DFT results

[PBEsol] Ge1 Hf1 Si3 Ti3 (Pm, No. 6): a-axis lattice constant = 5.067 Å, b = 3.684 Å, c lattice constant = 6.612 Å, ρ_calc = 6.445 g/cm^3, average nearest-neighbor distance = 2.519 Å, lattice parameter β (conventional cell) = 90.53 deg
[PBEsol] gamma-HFeO2 (Cmcm, No. 63) (remark: not the ground state; doubtful: the run may have ended in a false, metastable or unconverged electronic or spin state): mean atomic volume = 8 Å³ per atom [expt.: volume 9.26 Å³/atom (diffraction)]
[GW (G0W0 from PBE)] ordered Mg0.5Hg0.5S (P-4m2, No. 115): theoretical bandgap = 2.0 eV
[PBE] Be8 Mn4 Pd1 (I4/mmm, No. 139): a-axis lattice constant = 7.606 Å, c lattice constant = 4.562 Å
[LDA] Fe1 Ru1 (Fd-3m, No. 227) (remark: not the ground state): near-Fermi-level density of states (DOS, window half-width ≈ 0.4 eV) = 1.407 states/eV per atom, maximum local spin moment = 0.000 Bohr magnetons
[PBE] zinc blende InN, under biaxial strain of +2% in the (111) plane: a-axis lattice constant = 5.086 Å, ρ_calc = 6.508 g/cm^3, average nearest-neighbor distance = 2.188 Å, minimum first-shell distance around In = 2.188 Å, first-shell In bond distance (max.) = 2.208 Å, out-of-plane strain normal to (111) = -1.213 % [expt.: unstrained InN (3C, F-43m): a = 4.98 Å (298 K); unstrained InN (cubic, F-43m): density 6.97 g/cm³ (X-ray)]
[HSE03] Al3 Ga2 In1 N6 (P3m1, No. 156): theoretical bandgap = 2.2 eV
[PBE] C1 O3 Zn1 (R-3c, No. 167), same cell size and shape as CdCO3 (remark: without LO-TO splitting): maximum zone-center phonon frequency (no LO-TO splitting) = 1266 cm^-1
[PET-MAD-S 1.6 (machine-learned potential)] Mo1 Se9 W2 (P-3m1, No. 164): frequency of the lowest Γ-point optical mode (negative values denote imaginary frequencies) = -61.52 cm^-1
[vdW-DF] CuAu-ordered In0.5Ga0.5Sb (remark: doubtful): elastic stiffness c44 = 25.23 GPa, Poisson's ratio νH in the Hill approximation = 0.258, estimated Vickers hardness (empirical correlation) = 2.972 GPa, isotropic aggregate VP = 3.476 km s⁻¹, polycrystalline transverse sound velocity = 1.986 km s⁻¹, θD from elastic constants = 199.7 K
[PBE] Al1 Bi1 O3 (P6_3/mmc, No. 194), same cell size and shape as LuAlO3: theoretical bandgap = 1.3 eV
[PBE] CsCl-type TlI (Pm-3m): formation energy from the elements = -0.7 eV atom⁻¹ [expt.: TlI (Cmcm): formation enthalpy -124.2 kJ/mol (298 K)]
[MACE-MPA-0 (machine-learned potential)] Ba2 O6 Ti1 Zr1 (P4/mmm, No. 123), uniaxial strain ∥ [110]: -1%: mean atomic volume = 14 Å³ per atom
[LDA] Ge2Sc2O5 (P-3m1): theoretical direct band gap = 0.890 eV
[PBE+U] Ruddlesden–Popper Gd2Ti2O5S2: a-axis lattice constant = 3.824 Å, c lattice constant = 23.17 Å [expt.: a = 3.802, c = 22.908 Å (powder X-ray diffraction refinement)]
[PBE+D3(BJ)] As1 O5 V1 (P-1, No. 2): a-axis lattice constant = 5.909 Å, b = 6.342 Å, c lattice constant = 6.579 Å, ρ_calc = 3.250 g/cm^3, average nearest-neighbor distance = 1.677 Å, minimum first-shell distance around V = 1.563 Å
[r²SCAN+D3(BJ)] S3 Sb2 (C2/m, No. 12): ρ_calc = 4.443 g/cm^3, average nearest-neighbor distance = 2.483 Å, a-axis lattice constant = 14.35 Å, b = 3.787 Å, c lattice constant = 9.430 Å, lattice parameter β (conventional cell) = 97.50 deg [expt.: S3 Sb2 (stibnite, Pnma): density 4.5 g/cm³ (specific gravity)]
[PBEsol] Hf1 O6 Pb2 Ti1 (P4/mmm, No. 123) (remark: doubtful: it includes the strain energy of another functional's geometry): formation energy from the elements = -2.4 eV atom⁻¹
[r2SCAN] Al1 Ga2 N4 Y1 (I-4, No. 82), uniaxial ε_[001] = +1.6%, ε⊥ = 0: average nearest-neighbor distance = 1.980 Å, minimum first-shell distance around N = 1.925 Å, first-shell N bond distance (max.) = 2.225 Å
[PBEsol+U] double perovskite Ba2CoMoO6, under an applied pressure of 5 GPa: near-Fermi-level density of states (DOS, window half-width ≈ 0.2 eV) = 0.436 states/eV per atom, spin polarisation near the Fermi level = -100 %, maximum local spin moment = 2.726 Bohr magnetons [expt.: Ba2CoMoO6 (Fm-3m) at ambient pressure: ordered moment 2 μB (for Co, 4 K, neutron diffraction)]
[GW (G0W0 from LDA)] w-BN, +2% biaxial (11-20) strain at constant perpendicular cell length: theoretical bandgap = 7.0 eV [expt.: unstrained BN (h-BN, P63/mmc): band gap 6.1 eV]
[PBE] Bi1 O2 Sb1 Te2 (Cmmm, No. 65), under an applied pressure of 3 GPa: first-shell O bond distance (max.) = 2.280 Å, relative change in volume ΔV/V0 = -4.230 %
[PBE0] Al2 C1 S1 (R3m, No. 160), uniaxial strain ∥ [11-20]: -1%: theoretical bandgap = 2.3 eV
[PBE] Nb1 P1 (P-6m2, No. 187), under biaxial strain of +0.5% in the (0001) plane: frequency of the lowest Γ-point optical mode (negative values denote imaginary frequencies) = 318.5 cm^-1
[PBE] Ni1 Pd2 Pt1 Si4 (Pm, No. 6), uniaxial strain ∥ [100]: +1%: near-Fermi-level density of states (DOS, window half-width ≈ 0.2 eV) = 0.281 states/eV per atom
[PBE+D3] Ca2Bi (I4/mmm) (remark: doubtful: it includes the strain energy of another functional's geometry): formation energy from the elements = -0.9 eV atom⁻¹
[PBEsol] As1 Cd2 I1 (R-3m, No. 166), under biaxial strain of -2% in the (10-10) plane: out-of-plane strain normal to (10-10) = 2.041 %
[r2SCAN] C2 Cd1 Ga1 Sc1 (P-4m2, No. 115): mean atomic volume = 16 Å³ per atom
[optB88-vdW] Nb (Im-3m): mean atomic volume = 18 Å³ per atom [expt.: volume 18.07 Å³/atom (diffraction)]
[PBE] Ag2AuIn (Fm-3m): near-Fermi-level density of states (DOS, window half-width ≈ 0.2 eV) = 0.285 states/eV per atom, average vF = 12.73 10⁵ m/s
[PBE] La1 Nb1 O4 (I4_1/a, No. 88): a-axis lattice constant = 5.432 Å, c lattice constant = 11.74 Å, ρ_calc = 5.671 g/cm^3, average nearest-neighbor distance = 1.983 Å, minimum first-shell distance around Nb = 1.875 Å, first-shell Nb bond distance (max.) = 1.875 Å [expt.: La1 Nb1 O4 (monoclinic, C2/c): density 5.906 g/cm³ (powder, X-ray density, XRD unit cell)]
[PBEsol] face-centered cubic Ir: elastic stiffness c44 = 280.9 GPa, Poisson's ratio νH in the Hill approximation = 0.243, isotropic aggregate VP = 5.607 km s⁻¹, polycrystalline transverse sound velocity = 3.267 km s⁻¹, θD from elastic constants = 446.7 K [expt.: C44 270 GPa (0 K), Poisson's ratio 0.26, longitudinal speed of sound 5.32 km/s (polycrystal), transverse speed of sound 3050 m/s (fcc), Debye temperature 425 K (fcc, 0 K)]